r2SCAN gives ZnSc12N13 (I4/m) a maximum on-site magnetic moment of 0.15 μB, a saturation magnetisation μ_0M_s of 0.02 T, a modulus of the electron spin polarization P(E_F) of 25 % and an energy of the lowest non-ferromagnetic order relative to the ferromagnetic state of 12 meV per magnetic atom. r2SCAN gives LiAlTiSe4 (P2/m) a calculated density of 4.43 g/cm³, a decomposition energy ΔE_d (compound minus competing phases) of 88 meV per atom and an atomization energy per atom of 4.04 eV atom⁻¹. r2SCAN gives La5Y2Ga7O21 (R3) a formation energy of -2.95 eV atom⁻¹. anisotropic Eliashberg theory in r2SCAN gives NbMoSi (Fmmm) (spin-orbit: if heavy) a r2SCAN superconducting critical temperature from the anisotropic Eliashberg equations with any spin–orbit coupling (SOC) correction applied of 7.3 K. r2SCAN gives the (10-14) surface of HfTiC2 (R-3m) a work function Φ of 4.35 eV. HSE06 predicts that Mg6SiO8 (Fm-3m) has a formation energy of -2.82 eV atom⁻¹. HSE06 predicts that FeF4 (I41md) has a magnetic moment of 0.00 μB/atom. r2SCAN gives Ba2AlPaO6 (Fm-3m) a calculated density of 7.37 g/cm³, a decomposition energy ΔE_d (compound minus competing phases) of 12 meV per atom and an atomization energy per atom of 6.59 eV atom⁻¹. Experiment gives V2O3 (R-3c) a volume of 9.86 Å³/atom (diffraction). r2SCAN+U predicts that V2O3 (Ibca) has a volume of 10.4 Å^3/atom. r2SCAN+U predicts that CuNb2O6 (Pbcn) has a formation energy of -2.52 eV atom⁻¹. r2SCAN gives TlIn2S4 (Fd-3m) a calculated density of 5.28 g/cm³, a decomposition energy ΔE_d (compound minus competing phases) of 84 meV per atom, an atomization energy per atom of 3.27 eV atom⁻¹ and a total density of states (TDOS) at E_F of 0.29 per eV per atom. r2SCAN+rVV10 gives In4SnTe4 (I-4) a calculated density of 5.60 g/cm³, a decomposition energy ΔE_d (compound minus competing phases) of 29 meV per atom and an atomization energy per atom of 3.04 eV atom⁻¹. r2SCAN+rVV10 gives Ag2HgSiTe4 (I-42m) a volume of 31.0 Å^3/atom. HSE06 predicts that KZnAl2P3 (Ama2) has a calculated direct gap E_g^dir of 1.28 eV. derived from AMSET without the carriers' screening of phonons (r2SCAN's bands fitted to HSE06's, with spin-orbit coupling), and from the phonons' Boltzmann equation (r2SCAN+rVV10) gives Cd4Sb3As (P21) (temperature: 300) a ZT_max (p-type, T = 600 K, κ_ph scaled from 300 K) of 1.09. rev-vdW-DF2 predicts that LaBr2 (I4/mmm) has a formation energy of -1.86 eV atom⁻¹.